DFT results

With G₀W₀@r2SCAN, we obtain for Hf3Ti [P-6m2] a lifetime of electrons at 2 eV by G0W0 of 3.0 fs, an inelastic mean free path of electrons at 2 eV by G0W0 of 0.9 nm, an inelastic mean free path of electrons at 5 eV by G0W0 of 0.4 nm, a lifetime of holes at 2 eV by G0W0 of 3.5 fs and an inelastic mean free path of holes at 2 eV by G0W0 of 1.1 nm.
With DFT-r2SCAN, we obtain for the (103) face of CuAl2-type Ta2Ni [I4/mcm] (no spin) a work function of 4.2 eV.
With an independent-particle absorption spectrum (r2SCAN, shifted to HSE06's gap), we obtain for LiLaInNbN4 [I-4] a computed height of the onset of absorption above the band gap of 0.54 eV, a birefringence at 589 nm of 0.169 and a refractive index at 589 nm of 2.71.
Calculations on ZnGa4P4S [R3m] (temperature: 300) with DFT-HSE06 yield a lattice thermal conductivity in its best direction at 300 K by the Boltzmann equation in HSE06 of 36.84 W/(m K), a mean lattice thermal conductivity with one isotope of each element at 300 K by the Boltzmann equation in HSE06 of 37.12 W/(m K), a share of the heat-carrying phonons' scattering that is by four-phonon collisions at 300 K by the Boltzmann equation in HSE06 of 10.1 %, a free path beyond which half of the heat is carried at 300 K by the Boltzmann equation in HSE06 of 473.1 nm, a lattice thermal conductivity along a at 300 K by the Boltzmann equation in HSE06 of 36.84 W/(m K) and a lattice thermal conductivity along b at 300 K by the Boltzmann equation in HSE06 of 36.84 W/(m K).
Calculations on MnCoP4 [P21212] with DFT-HSE06 yield a computed band gap of 0.2 eV.
With the Boltzmann equation for a metal (r2SCAN, scaled by Ziman's formula, with PBEsol's spin-orbit correction), we obtain for Sc2TaPt9 [P4/mmm] a phonon-limited resistivity at 77 K by Ziman's formula in r2SCAN, with any correction for spin-orbit coupling of 3.79 μΩ cm.
Calculations on pseudowollastonite-type strontium germanate [C2/c] with DFT-r2SCAN yield a bulk modulus of 71 GPa. When SrGeO3 (Pm-3m) is measured, the bulk modulus is 203 GPa (powder, synchrotron X-ray diffraction at 22-55 GPa).
With DFT-r2SCAN, we obtain for Ti3N [R-3c] an energy of formation of -1.1 eV/atom.